Simulation summary

compound  symmetry  functional  remark  result  experimental value
tetragonal Sr$_{2}$NiIrO$_{5}$  P4/mmm  r2SCAN  -  largest local moment 1.28 μB; net magnetization 0.30 T; magnitude of the spin polarization at the Fermi level 96 %; energetic preference for ferromagnetism over the lowest-lying alternative ordering 19 meV per magnetic atom  -
hexagonal Ti$_{2}$Cd$_{7}$B$_{2}$  P$\bar{6}$m2  r2SCAN  -  net magnetic moment μ 0.00 μ_B/atom  -
tetragonal CsIr$_{2}$P$_{2}$  I4/mmm  r2SCAN  -  V/N 22.5 Å³/atom  -
Co(OH)2  Fdd2  r2SCAN  -  calculated E$_{g}$ (direct) 2.07 eV  -
orthorhombic Cs$_{4}$PdSn$_{4}$  I222  HSE06  -  calculated energy gap 0.99 eV  -
tetragonal MgMnSi  P4/nmm  r2SCAN  -  V/N 17.5 Å³/atom  -
hexagonal GdBeSi  P$\bar{6}$m2  r2SCAN  -  largest local moment 7.22 μB; net magnetization 1.64 T; magnitude of the spin polarization at the Fermi level 47 %; energetic preference for ferromagnetism over the lowest-lying alternative ordering 21 meV per magnetic atom  -
cubic Ba$_{2}$BiInO$_{6}$  Fm$\bar{3}$m  HSE06  -  calculated energy gap 0.89 eV  -
TiVSn  P-3m1  PBE  -  ρ 6.87 g/cm3; decomposition energy ΔE$_{d}$ (compound minus competing phases) 97 meV atom⁻¹; cohesive energy 4.76 eV atom⁻¹; density of states at the Fermi level 0.87 per eV per atom  -
tetragonal Co$_{3}$Ni$_{2}$Be$_{4}$B  P4/mmm  r2SCAN  -  calculated energy gap 0.00 eV  -
beta1-divanadium hydride  -  PBE  -  ρ 5.91 g/cm3; decomposition energy ΔE$_{d}$ (compound minus competing phases) 10 meV atom⁻¹; cohesive energy 4.49 eV atom⁻¹; density of states at the Fermi level 0.75 per eV per atom  -
hexagonal NaNb$_{2}$O$_{4}$  P$\bar{6}$m2  r2SCAN  -  net magnetic moment μ 0.04 μ_B/atom  -
cubic sodium antimonide  Fm$\bar{3}$m  r2SCAN+rVV10  -  V/N 25.6 Å³/atom  Na3Sb (P63/mmc): volume = 29.48 Å³/atom (diffraction)
trigonal Rb$_{2}$Sn$_{4}$O$_{7}$  P$\bar{3}$  r2SCAN  -  V/N 21.6 Å³/atom  -
rhombohedral KLaCd$_{2}$S$_{4}$  R$\bar{3}$m  r2SCAN+rVV10  -  net magnetic moment μ 0.00 μ_B/atom  -
tetragonal Ti$_{4}$MoGeB$_{2}$  I4/mcm  r2SCAN  -  ρ 5.91 g/cm3; decomposition energy ΔE$_{d}$ (compound minus competing phases) -16 meV atom⁻¹; cohesive energy 5.81 eV atom⁻¹; density of states at the Fermi level 0.65 per eV per atom  -
monoclinic LiMn$_{4}$O$_{8}$  P2/m  r2SCAN+U  -  V/N 9.8 Å³/atom  LiMn4O8 (P213): volume = 10.42 Å³/atom (293 K, diffraction)
monoclinic potassium hydrosulfide  P2$_{1}$/m  r2SCANh  -  calculated E$_{g}$ (direct) 4.51 eV; ρ 1.73 g/cm3  KSH (B22, R-3m): density = 1.71 g/cm³
rhombohedral cesium tin chloride  R$\bar{3}$  PBE  -  net magnetic moment μ 0.00 μ_B/atom  -
trigonal Li$_{3}$SbTe$_{3}$  P31m  r2SCAN+rVV10  -  ρ 3.59 g/cm3; decomposition energy ΔE$_{d}$ (compound minus competing phases) 265 meV atom⁻¹; cohesive energy 2.71 eV atom⁻¹  -
tetragonal Co$_{2}$NiGa  I$\bar{4}$m2  PBE  -  largest local moment 1.51 μB; net magnetization 0.70 T; magnitude of the spin polarization at the Fermi level 64 %; energetic preference for ferromagnetism over the lowest-lying alternative ordering 80 meV per magnetic atom  -
EuB2OF6  P1  r2SCAN+rVV10  -  calculated energy gap 2.27 eV  -
orthorhombic NiFeS  Cmcm  r2SCAN+rVV10  -  net magnetic moment μ 0.00 μ_B/atom  -
cubic KLi$_{2}$Bi  Fm$\bar{3}$m  r2SCAN  -  V/N 24.7 Å³/atom  -
monoclinic Fe$_{2}$GeO$_{5}$  Cc  r2SCAN+U  -  maximum altermagnetic splitting ΔE$_{max}$ 0.20 eV; mean altermagnetic band splitting 0.047 eV; E(lowest non-altermagnetic order) − E(lowest altermagnetic order) 30.9 meV per magnetic atom  -
tetragonal TiNi$_{2}$  I4/mmm  a learned potential, on a structure that the potential relaxed and DFT didn't  -  mean atomic volume of the structure optimised with a machine-learned potential and not with DFT 12.31 Å³/atom; MLIP formation energy (MLIP-relaxed structure, no DFT relaxation) -0.352 eV atom⁻¹; ΔE$_{MLIP}$ vs. competing phases (MLIP-relaxed, not DFT-relaxed) 55 meV atom⁻¹  -
diopside (CaMgSi2O6)  C2/c  HSE06  -  E$_{f}$ -3.04 eV atom⁻¹  formation enthalpy = -3206.2 kJ/mol (diopside, 298 K)
tetragonal YFe$_{2}$B$_{2}$  I4/mmm  r2SCAN  the magnetic order is undecided  largest local moment 1.71 μB; net magnetization 0.58 T; magnitude of the spin polarization at the Fermi level 5 %; energetic preference for ferromagnetism over the lowest-lying alternative ordering 0.0 meV per magnetic atom  -
rhombohedral TlCdO$_{2}$Cl  R$\bar{3}$m  r2SCAN+rVV10  -  E$_{f}$ -1.03 eV atom⁻¹  -
orthorhombic CsCuZnSe$_{2}$  Cccm  r2SCAN+rVV10  -  net magnetic moment μ 0.00 μ_B/atom  -
monoclinic MnTiF$_{7}$  C2/c  r2SCAN+U  -  ρ 3.01 g/cm3  -
cubic VCrPt$_{6}$  Fm$\bar{3}$m  PBE  -  V/N 15.0 Å³/atom  -